Computed values

When SbAs in #160 is calculated with DFT-PBEsol, the volume is 25.0 Å3/atom. Measurements on SbAs (R-3m) find a volume of 25.35 Å³/atom (diffraction). We ran B3LYP on B1 MgS and found that its volume is 18.1 Å3/atom. Experiment gives it a volume of 17.61 Å³/atom (diffraction). We ran r²SCAN+D4 on USi3 in #221 and found that its volume is 16.1 Å3/atom. When it is measured, the volume is 16.44 Å³/atom (diffraction). We ran vdW-DF-cx on Ni2SiO4 spinel and found that its volume is 9.3 Å3/atom. In experiments on it, the volume is 9.30 Å³/atom (296 K, diffraction). We ran r²SCAN+rVV10 on AlTa4C3 MAX phase and found that its volume is 12.6 Å3/atom. In experiments on it, the volume is 12.64 Å³/atom (293 K, diffraction). We ran PET-OMat (a learned potential that was trained on PBE), at its own relaxed structure and not DFT's on CaO and found that its volume is 14.2 Å3/atom. In experiments on CaO (Fm-3m), the volume is 13.94 Å³/atom (298 K, diffraction). When brucite MgO2H2 in #164 is calculated with HSE06+D3, the volume is 7.7 Å3/atom. Experiment gives it a volume of 8.20 Å³/atom (diffraction). We ran r²SCAN+D4 on ThS in Fm-3m and found that its volume is 23.2 Å3/atom. In experiments on ThS (Fm-3m), the volume is 22.93 Å³/atom (diffraction). When Ba3V2O8 in R-3m is calculated with PBE+D3, the volume is 15.8 Å3/atom. In experiments on it, the volume is 15.88 Å³/atom (diffraction). We ran vdW-DF3-opt2 on AlCuTe2 in #122 and found that its volume is 27.5 Å3/atom. When Ba4Ge3S9Cl2 in #173 is calculated with r²SCAN0, the volume is 28.5 Å3/atom. As measured, it has a volume of 27.96 Å³/atom (293 K, diffraction). We ran RPBE on Pt3Ta in #11 and found that its volume is 16.2 Å3/atom. In the lab, it shows a volume of 15.35 Å³/atom (diffraction). We ran BEEF-vdW on SnBa2CsS4Cl in #14 and found that its volume is 32.8 Å3/atom. Measurements on SnBa2CsS4Cl (P21/c) find a volume of 30.44 Å³/atom (153 K, diffraction). When Pb5S2I6 in #12 is calculated with vdW-DF3-opt2, the volume is 35.6 Å3/atom. Experimentally, it has a volume of 35.26 Å³/atom (diffraction). We ran optB86b-vdW on GaSb and found that its volume is 29.3 Å3/atom. We ran PBE0 on Cs2Sb in #62 and found that its volume is 49.8 Å3/atom. As measured, it has a volume of 46.27 Å³/atom (diffraction).